KSbS2 (C2/c) was studied in DFT-HSE06, where its calculated energy band gap equals 2.21 eV. Experiment gives it a band gap of 1.67 eV (polycrystal, 300 K, database entry flagged as not calculated).

GeO$_{2}$Y$_{2}$ (#139) was studied in a learned potential, on a structure that the potential relaxed and DFT didn't, where its MLIP-relaxed volume (no DFT relaxation) equals 18.61 Å³/atom, its ΔE$_{f}$ with both energy and relaxation from an ML potential instead of DFT equals -2.725 eV per atom and its ML-potential decomposition energy (negative if stable, structure relaxed by the potential and not by DFT) equals 206 meV atom⁻¹.

AlH$_{2}$N$_{3}$Ti$_{4}$ (#166) was studied in a learned potential, on a structure that the potential relaxed and DFT didn't, where its MLIP-relaxed volume (no DFT relaxation) equals 9.51 Å³/atom, its ΔE$_{f}$ with both energy and relaxation from an ML potential instead of DFT equals -1.151 eV per atom and its ML-potential decomposition energy (negative if stable, structure relaxed by the potential and not by DFT) equals 126 meV atom⁻¹.

ordered GeAs$_{0.75}$P$_{1.25}$ (#8) was studied in r2SCAN+rVV10, where its electron density-of-states effective mass equals 1.88 m₀, its lightest principal electron mass equals 0.17 m₀, its maximum directional electron effective mass equals 2.41 m₀, its energy separation to the next conduction band at the CBM equals 0.25 eV, its hole DOS mass equals 1.49 m₀ and its hole effective mass in the lightest direction equals 0.60 m₀.

Within Boltzmann equation in r2SCAN, AlF$_{7}$Si (#74) (temperature: 300) is found to have a lattice thermal conductivity (κ$_{xx}$ + κ$_{yy}$ + κ$_{zz}$)/3 at 300 K (r2SCAN, BTE) of 4.62 W/m-K.

Tc$_{4}$W$_{3}$Zr (#229) was studied in DFT-PBEsol, where its ω$_{ln}$ equals 17.3 meV, its intrinsic London penetration depth equals 42 nm, its superconducting coherence length in the clean limit equals 80 nm, its superconducting gap anisotropy on the Fermi surface equals 60 % and its electron–phonon coupling constant times mean square phonon energy equals 264 meV².

BiPd$_{3}$S$_{2}$Tl (#166) was studied in DFT-r2SCAN, where its crystallographic density D$_{x}$ equals 9.08 g/cm³, its formation energy with respect to competing phases equals 41 meV atom⁻¹, its E$_{coh}$ per atom equals 3.60 eV per atom and its electronic DOS g(E$_{F}$) equals 0.48 per eV per atom.

Ba$_{4}$Cl$_{6}$O (#186) was studied in r2SCAN+rVV10, for one domain at 0 K, where its magnitude of the longitudinal piezoelectric coefficient d$_{33}$ along c equals 14.0 pC/N.

BrOSm (#166) (temperature: 300) was studied in r2SCAN+rVV10, where its largest principal value of the lattice thermal conductivity tensor at 300 K from r²SCAN with van der Waals interactions equals 15.9 W/m-K, its average LTC at 300 K excluding isotope scattering, from r2SCAN Boltzmann transport calculations equals 11.46 W/m-K, its four-phonon contribution to the total scattering rate of heat-carrying phonons at 300 K (BTE, r2SCAN) equals 7 % and its phonon MFP at 50% of cumulative κ$_{L}$ at 300 K from the Boltzmann transport equation with r2SCAN equals 53.5 nm.

Within a calculation of effective masses (r2SCAN on HSE06+D3's structure, without spin-orbit coupling), matlockite-type BiBrO is found to have a hole effective mass in the lightest direction of 0.75 m₀, a maximum eigenvalue of the hole effective-mass tensor of 4.26 m₀, a separation ΔE between the top valence band and the next lower band at the hole band edge of 0.47 eV, a smallest vertical gap to the next band up among states near the conduction band edge of 0.49 eV and a smallest energy separation to the next band among states near the valence band maximum of 0.10 eV.

H$_{4}$InRb (#88) was studied in DFT-r2SCAN, where its crystallographic density D$_{x}$ equals 3.04 g/cm³, its formation energy with respect to competing phases equals 33 meV atom⁻¹ and its E$_{coh}$ per atom equals 2.21 eV per atom.

ClO$_{4}$V (#4) was studied in r2SCAN+rVV10, where its formation energy per atom equals -1.31 eV per atom.

Within DFT-r2SCAN, F$_{6}$HgSi (#166) is found to have a net magnetic moment μ of 0.00 μB/atom.

Within DFT-r2SCAN, C$_{2}$ScW (#176) is found to have a net magnetic moment μ of 0.00 μB/atom.

Within phonons alone in r2SCAN, at 300 K, Ca$_{2}$CdPd$_{2}$ (#71) is found to have a r2SCAN electron mean free path at 300 K of 18.3 nm.

Within DFT-r2SCAN, LaOsSi (P4/nmm) is found to have an average volume per atom of 21.8 Å³/atom.

Within PBEsol, at 300 K with vibrations, NaCl-type BiSc is found to have a vibrationally corrected PBEsol equilibrium volume at 300 K of 26.50 Å³/atom.

BiHg$_{3}$Sr (#107) was studied in DFT-r2SCAN, where its average volume per atom equals 30.1 Å³/atom.

SnICl (Pnma) (window: 150 450) was studied in r2SCAN+rVV10, where its maximum zone-center phonon frequency (no LO–TO splitting) equals 193 cm-1.

AgNO3·H2O (C2) was studied in DFT-HSE06, where its calculated energy band gap equals 3.63 eV.

CsRe2P2 (I4/mmm) was studied in r2SCAN+rVV10 (remark: the magnetic order is undecided), where its maximum local magnetic moment equals 0.20 Bohr magnetons, its J$_{s}$ equals 0.06 T, its unsigned degree of spin polarisation at E$_{F}$ equals 6 % and its min(E$_{non}$-FM) − E$_{FM}$ equals 6 meV per magnetic atom.

Within r2SCAN, of the electrons alone, at long wavelengths, Ba$_{8}$Hf$_{7}$O$_{24}$Ti (#38) is found to have a refractive index n of 2.100 and a refractive index anisotropy (Δn) of 0.019.

Within DFT-r2SCAN, LaNbO4 (I41/a) is found to have a crystallographic density D$_{x}$ of 5.78 g/cm³, a formation energy with respect to competing phases of -83 meV atom⁻¹ and an E$_{coh}$ per atom of 7.05 eV per atom. Experimentally, LaNbO4 (monoclinic, C2/c) has a density of 5.906 g/cm³ (powder, X-ray density, XRD unit cell).

Within r2SCAN+D4, Li3BiSe2Br2 (R-3m) is found to have a formation energy per atom of -1.27 eV per atom.

Within DFT-r2SCAN, LaO$_{4}$Sb (#36) is found to have an average electron effective mass of 0.61 m₀.

Within DFT-r2SCAN, As$_{2}$Mg$_{6}$O$_{21}$V$_{4}$ (#5) is found to have a net magnetic moment μ of 0.00 μB/atom.

Within r2SCAN+rVV10, AlBiS$_{3}$ (#40) is found to have an average electron effective mass of 0.52 m₀.

B$_{6}$Sc$_{5}$ (#166) was studied in DFT-r2SCAN, where its maximum local magnetic moment equals 0.46 Bohr magnetons, its J$_{s}$ equals 0.08 T, its unsigned degree of spin polarisation at E$_{F}$ equals 6 % and its min(E$_{non}$-FM) − E$_{FM}$ equals 0.9 meV per magnetic atom.

Within an independent-particle absorption spectrum (r2SCAN, shifted to HSE06's gap), Be$_{2}$N$_{3}$Ta (#164) is found to have an IPA optical dielectric constant of 7.53, a polarization-dependent absorption edge shift of 0.04 eV and a calculated optical absorption edge minus bandgap of 0.91 eV.

Within DFT-r2SCAN, Cd$_{6}$O$_{20}$TeTi$_{6}$ (#1) is found to have a formation energy per atom of -2.35 eV per atom.

CNSc$_{2}$ (#166) was studied in DFT-r2SCAN, where its crystallographic density D$_{x}$ equals 3.96 g/cm³ and its electronic DOS g(E$_{F}$) equals 0.41 per eV per atom.

Within r2SCAN+rVV10, Cl$_{2}$HgLi$_{2}$S (#36) is found to have a crystallographic density D$_{x}$ of 3.91 g/cm³, a formation energy with respect to competing phases of 67 meV atom⁻¹ and an E$_{coh}$ per atom of 3.05 eV per atom.